Computed values

compound	symmetry	system	experiment	theory	remark	result
LaYMn2Al6	Fm-3m	-	-	LDA	-	average DOS within approximately ±0.2 eV of the Fermi level 0.379 states/eV per atom
PbSb2O6	No. 162	+1.5% uniaxial strain along [1-100]	unstrained PbSb2O6 (P-31m): refractive index 2.092 (at 589 nm, in the basal plane, immersion in Cargille liquids)	PBEsol	-	lowest ω_opt(Γ) (< 0 if imaginary) 73.78 cm^-1; one-third of the trace of the high-frequency dielectric tensor 4.547; direction-averaged n(0) 2.132
Bi2YInO6	No. 7	+1.2% biaxial strain in the (001) plane	-	HSE06	-	theoretical band-gap energy 4.2 eV
Ge2SnSiO8	No. 44	-	-	r²SCAN	-	direction-averaged hole mass m_h (harmonic mean) 1.338 m₀
FePd4In5	No. 123	-	-	r²SCAN	-	net magnetization 0.2 Bohr magnetons per atom
CdAsP	No. 5	-	-	PET-OMat-S (machine-learned potential)	-	incompressibility 37 GPa
Co3Ag4Cu	P2/m	-	-	PBEsol	-	ΔH_f 0.4 eV per atom
Ti4FeNi3	No. 123	-	-	PBEsol	-	atomic volume 13 Å³/atom
SrCu2BiF8	P-1	-	-	TM	doubtful: it includes the strain energy of another functional's geometry	ΔH_f -2.4 eV per atom
Cu2V2Se3S3	Pm	-1.5% uniaxial strain along [001]	-	r²SCAN+D3(BJ)	-	average DOS within approximately ±0.2 eV of the Fermi level 0.532 states/eV per atom; ΔE vs. the undeformed cell 1.121 meV per atom; tension-positive uniaxial stress -1.401 GPa
1T-HfTe2	No. 164	+1.6% uniaxial strain along [11-20], other dimensions held	-	LDA	-	average DOS within approximately ±0.2 eV of the Fermi level 0.274 states/eV per atom; mean magnitude of the group velocity on the Fermi surface 4.033 10⁵ m/s; ΔE vs. the undeformed cell 1.948 meV per atom; tension-positive uniaxial stress 1.404 GPa
FeIr2Zn	R-3m	spins up-up-down-down	-	AM05	-	net magnetization 0.0 Bohr magnetons per atom